Simulation summary

A neutral Hf vacancy (next to 3 S and 3 Se) in a sheet of Hf2S3Se (36-atom cell) was studied in DFT (r2SCAN) (remark: doubtful: the moment doesn't fit the electron count, so bands are partly filled on this k-mesh), where its theoretical largest energy gap near the Fermi level equals 1.091 eV and its theoretical energy gap between occupied and unoccupied states equals 0.000 eV.
Within MS0, an YZrAs(1 0 0) slab in P4/nmm (4.1 Å film) is found to have a theoretical energy band gap of 0.00 eV.
Mg_Cd in cinnabar cadmium(II) telluride in P3_121 (1 in 12) was studied in DFT (PBEsol), where its a equals 4.513 angstrom, its lattice constant c equals 10.29 angstrom, its average distance from the dopant site to its 4 nearest neighbors equals 2.816 angstrom and its per-atom volume change ΔV/V_0 equals -0.214 %.
V_Nb^× in NbMn2 in P6_3/mmc (36-atom cell) was studied in DFT (LDA), where its density of states within about 0.4 eV of the Fermi energy equals 1.391 states/eV per atom.
Ga2SeSTe in Cc was studied in DFT (r2SCAN), where its density equals 4.574 g/cc, its avg. NN distance r_NN equals 2.387 angstrom, its a equals 10.24 angstrom, its b lattice parameter equals 10.20 angstrom, its lattice constant c equals 7.207 angstrom and its lattice parameter β (conventional cell) equals 133.2 °.
Within PET-MAD-S 1.6 (machine-learned potential), Pd8AgTe2 in C2/m is found to have a mean atomic volume of 17.0 Å³ per atom.
Co9B2CSn3 in P-3m1 was studied in DFT (r2SCAN) (remark: doubtful: a missing or small moment may come from starting with too little spin, or none), where its enthalpy of mixing ΔH_mix from the Pm-3m end members Co3BSn and Co3CSn equals 13.08 meV per atom.
P substituting for N in Na5WNO4 in Cmc21 (1 in 4) was studied in DSH, where its theoretical largest energy gap near the Fermi level equals 5.215 eV and its theoretical energy gap between occupied and unoccupied states equals 5.215 eV.
Within hybrid DFT (HSE06), the (110) surface of Ti4IrCu in P4/mmm (8.5 Å film) is found to have a theoretical energy band gap of 0.00 eV.
a plutonium telluride(1 1 0) slab in Fm-3m (8.7 Å film) was studied in DFT (r2SCAN), where its workfunction equals 3.11 eV.
A sheet of HgTlF6 in P-1 (1 layer) was studied in SOGGA, where its theoretical energy band gap equals 0.00 eV.
Within hybrid DFT (HSE06), a Zr2RhAu6(0 1 0) slab in C2/m (7.7 Å film) is found to have a density of states within about 0.2 eV of the Fermi energy of 0.484 states/eV per atom.
Pb_Zn in stannite CZGS (1 in 4) was studied in DFT (r2SCAN), where its a equals 5.412 angstrom, its lattice constant c equals 10.53 angstrom, its average distance from the dopant site to its 4 nearest neighbors equals 2.737 angstrom and its per-atom volume change ΔV/V_0 equals 4.054 %.
A neutral Ni-on-Ir antisite (next to 10 Ir and 2 Ni) in Ir3Ni in Pmmm (32-atom cell, Ir-rich) was studied in PET-OMAD-S (machine-learned potential), where its energy of formation equals 0.31 eV.
The (100) surface of Cs2RhF4Cl2 in I4/mmm (13.8 Å film) was studied in HSE03, where its valence band maximum below the vacuum level equals 7.38 eV.
Within DFT (r2SCAN), BaCu3O4 in Cmmm is found to have a largest on-site spin moment of 0.567 μ_B.
Ba4Bi2S in I4/mmm was studied in PET-OMat-S (machine-learned potential), where its elastic modulus C44 equals 4.31 GPa, its max. Γ phonon freq. (computed cell) equals 264.8 cm⁻¹ and its polycrystalline Poisson's ratio ν (Hill average) equals 0.323.
a Tl4SSe(0 1 0) slab in C2/m (6.5 Å film) was studied in vdW-DF2, where its valence band maximum below the vacuum level equals 4.48 eV.
Zn_In (next to 3 Pd, 2 Pt and 6 Ti) in Ti2PtPdIn2 in P-6m2 (1 in 12) was studied in N12 (remark: doubtful: it includes the strain energy of another functional's geometry), where its substitution energy E_sub equals 0.05 eV.
V_Ca^× in Ca2MgPt4Ge3 in C222 (30-atom cell) was studied in DFT (r2SCAN), where its average outward movement of the atoms coordinating the defect site equals -0.015 angstrom and its largest displacement of a host atom equals 0.137 angstrom.
Within hybrid DFT (HSE06), Au_Pd in YScPd in Pnma (1 in 8) is found to have a density of states within about 0.4 eV of the Fermi energy of 0.822 states/eV per atom.
Within DFT (r2SCAN), Se_P (7-fold site) in Sc2Ru12P7 in P-6 (1 in 14) is found to have a density of states within about 0.4 eV of the Fermi energy of 0.447 states/eV per atom.
a FeCo5Al6(0 1 0) slab in Cmmm (6.0 Å film) was studied in DFT (r2SCAN), where its density of states within about 0.2 eV of the Fermi energy equals 0.535 states/eV per atom, its spin polarization near the Fermi level equals -17.53 % and its largest on-site spin moment equals 2.399 μ_B.
gahnite (zinc aluminate) was studied in DFT (r2SCAN), where its E_form equals -2.95 eV/atom. Experiment gives ZnAl2O4 (Fd-3m) a formation enthalpy of -2071 kJ/mol, or -3.0668 eV/atom (298 K).
Within hybrid DFT (HSE06), Sn2TiO4 in P4_2/mbc is found to have an a of 8.539 angstrom and a lattice constant c of 5.913 angstrom. Experiment gives Sn2TiO4 (P42/mbc) a = 8.492, c = 5.923 Å (X-ray diffraction).
Ca2Ni6Cu3Ag in Imm2 was studied in PET-OMat-S (machine-learned potential), where its E_form equals -0.09 eV/atom.
V_Se^× in NiAs-type magnesium selenide in P6_3/mmc (36-atom cell) was studied in DFT (r2SCAN), where its average outward movement of the atoms coordinating the defect site equals -0.102 angstrom and its largest displacement of a host atom equals 0.137 angstrom.
Within DFT (PBEsol), the (100) surface of Tl2MnSiSe4 in I-42m (11.9 Å film) (remark: not the ground state) is found to have a net magnetization of 0.62 μ_B/atom.
a Pd8AuIn2(0 0 1) slab in Immm (12.0 Å film) was studied in DFT (PBEsol), where its density of states within about 0.2 eV of the Fermi energy equals 0.785 states/eV per atom.
Within r2SCAN+D3(BJ)-ATM, W_Mo (next to 5 Se and 1 Te) in NbMo3Se7Te in P1 (1 in 6) is found to have a density of states within about 0.4 eV of the Fermi energy of 0.356 states/eV per atom.
Within DFT (r2SCAN), V_Al^× in LiTaCoAl in F-43m (32-atom cell, from the pure elements) is found to have an energy of formation of 4.93 eV.
Within PBE0, Ga2Al3As3Sb2 in I-4m2 is found to have a theoretical energy band gap of 2.06 eV.